According to HSE06, the Sc-Ru-Bi compound Sc₂RuBi in No. 123 (remark: doubtful) has a density of states within about 0.2 eV of the Fermi level of 0.202 states/eV per atom and a mean Fermi velocity of 9.378 10⁵ m/s.
According to r2SCAN, a neutral Se vacancy (site 5 of 6) in magnesium cadmium zinc selenide (MgCd₂Zn₃Se₆) in No. 156 (36-atom cell, from the pure elements) has a defect formation energy of 3.94 eV.
According to TASK, In substituting for Pb (6-fold site) in Pb3O4 in P42/mbc (1 in 12) has a calculated widest gap near the Fermi level of 2.110 eV and a calculated gap between filled and empty levels of 0.000 eV. Experimentally, Pb3O4 (P42/mbc) has a band gap of 2.1 eV (n-type).
At the r2SCAN+SOC level, the Sc-Ir compound Sc₆Ir₅ in No. 71 shows an energy of formation of -1.04 eV per atom.
At the N12 level, the In-Cu-Au-Sn compound In₂CuAu₃Sn₃ in No. 156 (remark: doubtful: it includes the strain energy of another functional's geometry) shows an energy of formation of -0.09 eV per atom.
At the HSE06 level, BaCuAs in I41md shows a calculated band gap of 0.70 eV.
At the r2SCAN+SOC level, Bi substituting for Au (6-fold site) in nickel gold telluride (Ni₃Au₃Te₈) in No. 166 (1 in 6) shows a density of states within about 0.4 eV of the Fermi level of 0.587 states/eV per atom.
According to SevenNet-0 (machine-learned potential), ruthenium niobium oxide (RuNbO₄) in No. 113 has a volume of 11.6 Å³ per atom.
At the SevenNet-0 (machine-learned potential) level, a neutral Cd interstitial in Cd4SSe3 in Pm (32-atom cell, from the pure elements) shows a defect formation energy of 1.09 eV.
According to SevenNet-l3i5 (machine-learned potential), a neutral Au antisite on the Mn site in Nb-Mn-Au compound NbMnAu₂ in No. 123 (32-atom cell, from the pure elements) has a defect formation energy of -1.56 eV.
At the HSE06 level, As2 Bi1 Lu4 Sb1 in No. 10 (remark: doubtful: it includes the strain energy of another functional's geometry) shows an energy of formation of -1.36 eV per atom.
At the PBEsol level, Ti substituting for Al in NiAs-type AlP in P63/mmc (1 in 18) shows a density of states within about 0.4 eV of the Fermi level of 0.179 states/eV per atom.
At the r2SCAN level, N substituting for O (site 4 of 4) in YScTa2O8 in C2 (1 in 16) shows a net spin moment of the cell of 1 μB and a largest spin moment on one atom of 0.537 μB.
According to PBEsol, the (10-10) face of Nb-W-Mo compound Nb₃W₂Mo₄ in No. 164 (7.8 Å film) has a work function of 4.07 eV.
At the r2SCAN level, Cd4Zn3HgSe4Te4 in Cm (remark: doubtful: it includes the strain energy of another functional's geometry) shows an energy of mixing from CdZnSeTe and CdHgSeTe in the R3m structure of -3.410 meV/atom.
At the HSE06 level, Zr substituting for Hf in hafnium germanide (Hf₂Ge) in No. 140 (1 in 16) shows a density of states within about 0.4 eV of the Fermi level of 0.298 states/eV per atom.
According to r2SCAN, vanadium zinc aluminum carbide (V₄ZnAlC₂) in No. 187 has a density of states within about 0.2 eV of the Fermi level of 0.599 states/eV per atom.
At the PBEsol level, a thin (100)-oriented layer of yttrium zirconium germanide (YZrGe) (about 8 Å thick (on the ordered crystal's own axes), with La for the outermost Y) shows a mean distance to the nearest neighbour of 2.859 Å, a height between the outermost atoms of 6.496 Å and a distance from a replaced site to the nearest atom of the rest of the film of 3.012 Å.
According to r2SCAN+SOC, Hf1 Po1(10-10) in No. 194 (12.8 Å film) has a density of states within about 0.2 eV of the Fermi level of 0.265 states/eV per atom.
At the CHGNet 0.3.0+D3(BJ) (machine-learned potential) level, vacancy-ordered double perovskite Rb2PdBr6 in Fm-3m shows a volume of 29.9 Å³ per atom. Experimentally, it has a volume of 27.94 Å³/atom (diffraction).
According to PBEsol+DMFT, the (110) face of Fe-Pt-Au compound Fe₂PtAu in No. 123 (7.6 Å film) has a largest lasting moment of a d shell in the paramagnet of 2.858 μB and a largest instantaneous moment of a d shell of 2.970 μB.
At the v2-sregTM level, YAlSi in P31m shows a density of states within about 0.4 eV of the Fermi level of 0.409 states/eV per atom.
At the rev-vdW-DF2 level, anticotunnite dilithium oxide(001) (5.8 Å film) shows an electron affinity of 1.55 eV.
At the HSE06 level, the (100) face of Hf-Ni compound HfNi₈ in No. 139 (7.6 Å film) shows a density of states within about 0.2 eV of the Fermi level of 0.238 states/eV per atom, a spin polarisation near the Fermi level of -32.78 % and a largest spin moment on one atom of 0.912 μB.
According to HSE12s, the Ru-Cu-Al compound Ru₃CuAl₂ in No. 164 has a density of states within about 0.2 eV of the Fermi level of 0.778 states/eV per atom.
At the HSE06 level, Cu2 S3 Se1 Si1 Zn1(010) in No. 8 (3.7 Å film) shows an ionization potential of 6.29 eV.
At the HSE06 level, ordered Cs₀.₅Rb₀.₅PbBi in No. 44 shows a volume of 44.1 Å³ per atom.
At the HSE06 level, Sr substituting for Ba in barium calcium aluminum phosphide (Ba₂CaAl₂P₄) in No. 12 (12.5% Sr) shows a lattice constant a of 15.61 Å, a lattice constant b of 4.010 Å, a lattice constant c of 7.576 Å, a mean distance from the doped site to its 14 nearest neighbours of 3.565 Å and a change in volume per atom of -0.839 %.
At the HISS+SOC level, Ag1 Ba1 Sb1 Se3(010) in No. 11 (4.2 Å film) (remark: doubtful: it includes the strain energy of another functional's geometry) shows a surface energy of 0.32 J/m².
At the HSE06 level, ordered In₀.₅Ga₀.₅Bi(110) in No. 122 (6.9 Å film) shows an electron affinity of 4.02 eV.
At the r2SCAN-L level, O5 P1 Rh1 in No. 15 shows a density of states within about 0.4 eV of the Fermi level of 0.557 states/eV per atom and a largest spin moment on one atom of 0.007 μB.
At the HSE06 level, Se substituting for S in Ag3 F2 S1 in No. 12 (1 in 5) shows a density of states within about 0.4 eV of the Fermi level of 0.180 states/eV per atom.